LaNi<sub>2</sub>P<sub>2</sub> (No. 139), under biaxial strain of -1% in the (001) plane / PBEsol+DMFT / calculated VBM–CBM gap 0.0 eV [measured: unstrained LaNi2P2 (I4/mmm): band gap = 0 eV (a metal, no gap)]
Ca<sub>4</sub>SnPbTe<sub>6</sub> (No. 12) / HSE06 / calculated VBM–CBM gap 1.8 eV
CaGa<sub>2</sub>SiN<sub>4</sub> (No. 121) / HISS+SOC / calculated VBM–CBM gap 3.9 eV
ordered Ge<sub>0.5</sub>Si<sub>0.5</sub>C (No. 115), under 4 GPa / r2SCAN / calculated VBM–CBM gap 1.8 eV
GaAlB<sub>2</sub>P<sub>4</sub> (No. 38) / HSE06 / calculated VBM–CBM gap 1.5 eV
BaPdO3 (P63mc) / MN12-SX / calculated VBM–CBM gap 4.0 eV
Ga<sub>2</sub>Al<sub>3</sub>PSb<sub>4</sub> (No. 160) / HISS / calculated VBM–CBM gap 1.0 eV
Hf<sub>2</sub>SnSTe<sub>5</sub> (No. 8) / rVV10 / calculated VBM–CBM gap 0.0 eV